{"compound": "BeAg2SnS4", "space_group": "No. 82", "system": "(100) face, 5.6 Å film", "method": "HSE", "mean nearest-neighbor separation [angstrom]": 2.203, "film thickness (nucleus to nucleus) [angstrom]": 5.429, "shortest nearest-neighbor distance [angstrom]": 1.997}
{"compound": "GaAl5PAs5", "space_group": "R3", "system": "neutral Al-on-As antisite (site 2 of 3), 24-atom cell, from the pure elements", "method": "LAK", "remark": "doubtful: it includes the strain energy of another functional's geometry", "formation enthalpy [eV]": 3.9}
{"compound": "Co3Ag2Al", "space_group": "No. 12", "system": "(100) face, 4.1 Å film", "method": "SOGGA", "remark": "doubtful: it includes the strain energy of another functional's geometry", "surface formation energy [J m⁻²]": 2.0}
{"compound": "Bi2Sb2STe5", "space_group": "No. 2", "system": "tin incorporated on the antimony sublattice, 1 in 6", "method": "r2SCAN+D3(BJ)", "substitutional energy [eV]": -0.1}
{"compound": "BaAuSn", "space_group": "P-6m2", "system": "(11-20) surface, 12.2 Å film", "method": "SG4", "average DOS within approximately ±0.2 eV of the Fermi level [states/eV per atom]": 0.611}
{"compound": "Mg2CdZnS4", "space_group": "No. 156", "system": "neutral magnesium self-interstitial, 48-atom cell, from the pure elements", "method": "r²SCAN", "remark": "doubtful: it includes the strain energy of another functional's geometry", "formation enthalpy [eV]": 1.3}
{"compound": "Ti3RhZn2", "space_group": "No. 99", "method": "SevenNet-0 (machine-learned potential)", "G_VRH [GPa]": 23.81, "isotropic Young's modulus in the Voigt–Reuss–Hill (VRH) scheme [GPa]": 66.99, "elastic modulus C11 [GPa]": 150.8, "elastic modulus C12 [GPa]": 123.8, "elastic modulus C13 [GPa]": 111.2, "elastic modulus C33 [GPa]": 117.7}
{"compound": "V2MoAu", "space_group": "P4/mmm", "method": "PET-OMat-S (machine-learned potential)", "cell volume per atom [Å³/atom]": 15}
{"compound": "SrInP", "space_group": "P3m1", "system": "Tl substituting for In, 1 in 9", "method": "PBEsol+D3", "substitutional energy [eV]": 0.2}
{"compound": "Sc2Cu2Sn", "space_group": "No. 127", "system": "(101) face, 4.7 Å film", "method": "r²SCAN", "mean nearest-neighbor separation [angstrom]": 2.578, "film thickness (nucleus to nucleus) [angstrom]": 3.558, "shortest nearest-neighbor distance [angstrom]": 2.424}
{"compound": "Nb2SC MAX phase", "space_group": "P63/mmc", "system": "neutral C vacancy, 32-atom cell, from the pure elements", "method": "GGA-PBEsol", "formation enthalpy [eV]": 1.1}
{"compound": "cubic Cs2NaAlF6", "space_group": "No. 225", "system": "(110) face, 6.1 Å film", "method": "PBEsol+D3", "valence band maximum below the vacuum level [eV]": 6.6}
{"compound": "Ti3TaC", "space_group": "C2/m", "method": "optB88-vdW", "average DOS within approximately ±0.4 eV of the Fermi level [states/eV per atom]": 0.993}
{"compound": "Ti4C3N", "space_group": "No. 221", "system": "oxygen incorporated on the nitrogen sublattice, 1 in 4", "method": "MACE-MPA-0 (machine-learned potential)", "substitutional energy [eV]": -2.0}
{"compound": "Bi2STeCl2", "space_group": "No. 156", "method": "rVV10", "formation energy [eV/atom]": -0.7}
{"compound": "PtAgCu5Al", "space_group": "R3m", "system": "(11-20) surface, 10.4 Å film", "method": "vdW-DF-C09", "computed E_gap [eV]": 0.0}
{"compound": "Pd8Zn2Sb", "space_group": "No. 12", "method": "r²SCAN", "shortest nearest-neighbor distance [angstrom]": 2.546}
{"compound": "WMoCrC3", "space_group": "No. 156", "system": "neutral molybdenum vacancy, 24-atom cell", "method": "BEEF-vdW", "remark": "doubtful: the average over energy may be far from the value at the Fermi level itself, and can even change the other way", "average DOS within approximately ±0.4 eV of the Fermi level [states/eV per atom]": 0.332}
{"compound": "Cs2HgI4", "space_group": "No. 4", "system": "neutral cesium self-interstitial, 28-atom cell", "method": "DD-PBE0", "remark": "doubtful", "total spin magnetic moment of the cell [Bohr magnetons]": 1}
{"compound": "HfPd5In4", "space_group": "No. 123", "system": "(110) face, 7.0 Å film", "method": "HSE", "remark": "doubtful", "average DOS within approximately ±0.2 eV of the Fermi level [states/eV per atom]": 0.447}
{"compound": "La2Pd3ZnSn4", "space_group": "C222", "system": "Ge substituting for Sn (site 1 of 3), 1 in 12", "method": "r²SCAN", "substitutional energy [eV]": 0.2}
{"compound": "Sc2Rh3Ga", "space_group": "No. 164", "system": "(10-10) face, 7.6 Å film", "method": "vdW-DF2", "remark": "doubtful: it includes the strain energy of another functional's geometry", "surface formation energy [J m⁻²]": 1.5}
{"compound": "Co2FeAl", "space_group": "Fm-3m", "system": "Ti substituting for Co, 1 in 16", "method": "GGA-PBEsol", "remark": "doubtful", "substitutional energy [eV]": 0.8}
{"compound": "KMoPO5Cl", "space_group": "No. 129", "system": "(100) face, 12.9 Å film", "method": "r2SCAN+rVV10", "surface formation energy [J m⁻²]": 0.5}
{"compound": "CsAgSe4", "space_group": "No. 19", "method": "HSE", "computed minimum direct energy gap [eV]": 2.064, "observed": "band gap = 1.63 eV (optical diffuse reflectance)"}
{"compound": "Pd3NiGa4", "space_group": "R3", "method": "r²SCAN", "unit-cell parameter a [angstrom]": 6.888, "unit-cell parameter c [angstrom]": 8.277}
{"compound": "GeSi6C", "space_group": "No. 160", "system": "(11-20) face, 3.7 Å film", "method": "r2SCAN+SOC", "valence band maximum below the vacuum level [eV]": 5.2}
{"compound": "In2GaP2As", "space_group": "No. 8", "system": "lead incorporated on the indium sublattice (next to 1 As and 3 P), 1 in 12", "method": "HSE", "computed maximum bandgap in the neighbourhood of the Fermi energy [eV]": 0.504, "computed occupied-unoccupied gap [eV]": 0.000}
{"compound": "Cs2LiCoC6N6", "space_group": "No. 225", "system": "neutral nitrogen vacancy, 32-atom cell", "method": "TASK", "total spin magnetic moment of the cell [Bohr magnetons]": 1.002, "max. atomic spin moment m_s [Bohr magnetons]": 0.533}
{"compound": "Ga2SnI6", "space_group": "No. 146", "method": "MS1", "computed maximum bandgap in the neighbourhood of the Fermi energy [eV]": 2.145, "computed occupied-unoccupied gap [eV]": 2.145}
{"compound": "Pb4SSe3", "space_group": "No. 123", "system": "arsenic incorporated on the selenium sublattice (site 2 of 2), 1 in 12", "method": "HSE", "computed maximum bandgap in the neighbourhood of the Fermi energy [eV]": 0.426, "computed occupied-unoccupied gap [eV]": 0.000}
{"compound": "MnVB6", "space_group": "Cm", "method": "MACE-MPA-0 (machine-learned potential)", "bulk modulus B [GPa]": 258}